Calculated properties

Crystal, Space group, Case, Functional, Remark, Result, measured
BaSiN2, Cmce, uniaxially strained by -1% along [010], PBE, -, "energy relative to the unstrained cell 0.517 meV/atom; uniaxial stress, positive in tension -0.981 GPa", -
LiPdFeF6, P-31c, -, PBE+U, -, volume 12.1 Å³ per atom, -
In3AlP2N2, Amm2, -, PBE, -, formation energy -0.07 eV per atom, -
Tl3Cu5O4, C2, -, r2SCAN, doubtful, hole mass (harmonic mean over directions) 1.006 m_e, -
Zr3Nb2C5, I4/mmm, external pressure of 20 GPa, PBE, -, density of states within about 0.2 eV of the Fermi level 0.285 states/eV per atom, -
Y2Re4SiGeC2, Amm2, -3.6% biaxial strain in the (001) plane, MACE-MPA-0 (machine-learned potential), -, volume 15.4 Å³ per atom, -
MnFe2Pd3, P2/m, -, PBEsol, -, net magnetic moment 1.79 μB per atom, -
Sr2NbTiO6, P4/mmm, "biaxial ε_∥ = +1.5%, (110) plane", PBEsol, -, lattice constant a 3.971 Å; lattice constant c 8.035 Å; density 5.401 g/cm³; mean distance to the nearest neighbour 2.138 Å; shortest distance from O to its first shell of neighbours 1.986 Å; longest distance from O to its first shell of neighbours 2.017 Å, -
Mg2ScBiO6, P4/mmm, -, MACE-MPA-0 (machine-learned potential), -, lowest optical phonon at the zone centre (negative if imaginary) -241.5 cm⁻¹, -
Cu5AuSn2, Amm2, -0.5% biaxial strain in the (010) plane, PBEsol, -, lattice constant a 4.260 Å; lattice constant b 5.729 Å; lattice constant c 9.637 Å; density 10.62 g/cm³; mean distance to the nearest neighbour 2.626 Å; shortest distance from Cu to its first shell of neighbours 2.570 Å, -
ordered ReS1.5Se0.5, -, free-standing 2D crystal, RPBE, -, density of states within about 0.2 eV of the Fermi level 0.256 states/eV per atom, -
MoAg, P4/mmm, "biaxial ε_∥ = +2.4%, (001) plane", PBEsol, doubtful, energy relative to the unstrained cell 18.50 meV/atom, -
Hf2RuN3, I4/mmm, -, TPSS, -, density of states within about 0.2 eV of the Fermi level 0.263 states/eV per atom, -
MoAl12, Im-3, -, PBE, -, density of states within about 0.4 eV of the Fermi level 0.320 states/eV per atom, -
cubic HfO2, -, -, HSE03, -, theoretical band gap 5.13 eV, "HfO2 (monoclinic, P21/c): band gap = 5.7 eV"
Pb2AsTaO6, Amm2, with the lattice vectors of Pb2SbTaO6, LAK, -, theoretical band gap 1.48 eV, -
GeC7, P-43m, -, GW (G₀W₀@PBE), -, theoretical smallest direct gap 3.545 eV, -
Ca2FeTaO6, P4/mmm, -, PBE, -, density 5.621 g/cm³; mean distance to the nearest neighbour 2.081 Å; lattice constant a 3.919 Å; lattice constant c 7.942 Å; mean distance from the Ca site to its 12 nearest neighbours 2.799 Å, -
Co, Fm-3m, -, PBE, -, elastic constant C11 299.9 GPa; elastic constant C12 185.8 GPa; elastic constant C44 144.4 GPa; Poisson's ratio (Hill average) 0.306; longitudinal speed of sound in a polycrystal 6.301 km/s; transverse speed of sound in a polycrystal 3.329 km/s, "C11 = 225 GPa (298 K), C12 = 160 GPa (298 K), C44 = 92 GPa (298 K), Poisson's ratio = 0.337 (β (fcc), 298 K); Co (fcc + hcp): longitudinal speed of sound = 5.749 km/s (polycrystal, cast, mixed 33% fcc and 67% hcp), transverse speed of sound = 2.98 km/s (polycrystal, cast, mixed 33% fcc and 67% hcp)"
ordered Cd0.5Zn0.5S0.5Se0.5, P3m1, "biaxial ε_∥ = +3%, (11-20) plane", GLLB-SC, -, hole mass (harmonic mean over directions) 0.392 m_e, -
Fe2Co4InSi, R-3m, -, r2SCAN, -, largest spin moment on one atom 3.023 μB, -
Ge3N4, I-43d, -, PBEsol, -, mean electron effective mass 0.21 electron masses, -
TiW4, C2/m, -, PET-OMat-S (machine-learned potential), without LO-TO splitting, highest zone-center phonon frequency 269 cm⁻¹, -
Ti6GaBSb, P-6, uniaxially strained by -1% along [0001], PBE, -, volume 16.0 Å³ per atom, -